DFT results

Within DFT (r2SCAN), Ta$_2$NbN$_3$ [P$\bar{6}$] (remark: doubtful) is found to have a density of electronic states g(E) within roughly 0.2 eV on either side of the Fermi level of 0.096 states/eV per atom.
CoNiSi4 [R-3m] was studied in DFT-PBE, where its density of electronic states g(E) within roughly 0.2 eV on either side of the Fermi level equals 0.193 states/eV per atom.
TaSSe [P6$_3$mc] was studied in PBE+D3(BJ), where its density of electronic states g(E) within roughly 0.2 eV on either side of the Fermi level equals 0.794 states/eV per atom, its polycrystalline shear modulus in the Voigt-Reuss-Hill approximation equals 28.20 GPa, its Hill Young's modulus E$_H$ equals 72.25 GPa, its elastic constant C$_{11}$ equals 180.8 GPa, its elastic constant C$_{12}$ equals 59.45 GPa and its elastic constant C$_{13}$ equals 7.39 GPa.
Mg$_4$CuSe$_5$ [I4/mmm] was studied in DFT (r2SCAN), where its density of electronic states g(E) within roughly 0.2 eV on either side of the Fermi level equals 0.310 states/eV per atom.
Pt$_2$IrIn [P4/mmm] was studied in DFT-PBEsol, where its density of electronic states g(E) within roughly 0.2 eV on either side of the Fermi level equals 0.720 states/eV per atom, its mean carrier speed at the Fermi energy equals 4.739 10⁵ m/s, its polycrystalline shear modulus in the Voigt-Reuss-Hill approximation equals 95.83 GPa, its Hill Young's modulus E$_H$ equals 254.5 GPa, its elastic constant C$_{11}$ equals 328.3 GPa and its elastic constant C$_{12}$ equals 218.4 GPa.
Co$_2$NiSn$_2$S$_2$ [C2/m] (-1% [001] uniaxial strain) was studied in DFT-PBEsol, where its density of electronic states g(E) within roughly 0.2 eV on either side of the Fermi level equals 0.754 states/eV per atom, its total energy per atom referenced to zero strain equals 0.706 meV per atom and its uniaxial stress σ (positive in tension) equals -1.508 GPa.
Within DFT (LDA), ZnCuO$_2$ [P4mm] (using the ZnSnO$_2$ cell parameters) (remark: doubtful) is found to have a density of electronic states g(E) within roughly 0.2 eV on either side of the Fermi level of 0.268 states/eV per atom.
Hf$_2$ZrC$_3$ [P$\bar{3}$m1] was studied in revPBE, where its density of electronic states g(E) within roughly 0.2 eV on either side of the Fermi level equals 0.141 states/eV per atom.
Within AM05, MnRh$_2$Ge [Fm$\bar{3}$m] (using the MnCo$_2$Ge cell parameters) is found to have a density of electronic states g(E) within roughly 0.2 eV on either side of the Fermi level of 0.522 states/eV per atom, a mean carrier speed at the Fermi energy of 3.665 10⁵ m/s, a spin polarization ratio near the Fermi energy of -16.91 % and a maximum atom-resolved spin moment of 3.508 Bohr magnetons.
VW3MoC4N [Cm] (+1.5% uniaxial strain along [100]) was studied in DFT-PBEsol, where its density of electronic states g(E) within roughly 0.2 eV on either side of the Fermi level equals 0.164 states/eV per atom, its total energy per atom referenced to zero strain equals 5.357 meV per atom and its uniaxial stress σ (positive in tension) equals 11.57 GPa.
Within DFT-PBEsol, MnCoNi [I4mm] (remark: not the ground state) is found to have a density of electronic states g(E) within roughly 0.2 eV on either side of the Fermi level of 1.528 states/eV per atom, a mean carrier speed at the Fermi energy of 1.833 10⁵ m/s, a spin polarization ratio near the Fermi energy of -5.08 % and a maximum atom-resolved spin moment of 2.493 Bohr magnetons.
Within TPSS, Sn$_2$GePb$_2$ [R3m] is found to have a density of electronic states g(E) within roughly 0.2 eV on either side of the Fermi level of 0.202 states/eV per atom.
MnCo3 [R-3m] (-0.5% biaxial strain in the (0001) plane) was studied in revPBE, where its density of electronic states g(E) within roughly 0.2 eV on either side of the Fermi level equals 1.099 states/eV per atom, its mean carrier speed at the Fermi energy equals 2.940 10⁵ m/s, its spin polarization ratio near the Fermi energy equals -41.82 % and its maximum atom-resolved spin moment equals 2.832 Bohr magnetons. Measurements on unstrained Co0.75Mn0.25 (alloy, Fm-3m) find an ordered moment of 0.6 μB (for Co, average moment).
MnFe$_3$ [P4/mmm] was studied in DFT-PBEsol, where its density of electronic states g(E) within roughly 0.2 eV on either side of the Fermi level equals 1.022 states/eV per atom, its mean carrier speed at the Fermi energy equals 2.474 10⁵ m/s, its spin polarization ratio near the Fermi energy equals 42.14 %, its maximum atom-resolved spin moment equals 2.359 Bohr magnetons and its ΔE relative to P2/m equals -5.52 meV per atom.
CaPbNb$_2$O$_6$ [P4mm] was studied in DFT-PBEsol, where its density of electronic states g(E) within roughly 0.2 eV on either side of the Fermi level equals 0.311 states/eV per atom.
Within DFT (LDA), CoNiPAs [Pmm2] (under 8 GPa) is found to have a density of electronic states g(E) within roughly 0.2 eV on either side of the Fermi level of 0.574 states/eV per atom.